DFT results

* gold (Au) [Im$\bar{3}$m], (110)-oriented surface, 4.6 Å thick film: PBE+D3(BJ) work function 5.33 eV [experimental value: Au (fcc, Fm-3m): work function 5.37 eV ((110) face)]
* (110) ordered Hf$_{0.5}$Ti$_{0.5}$N surface [P4/mmm], 8.8 Å thick film: DFT (PBE) work function 2.33 eV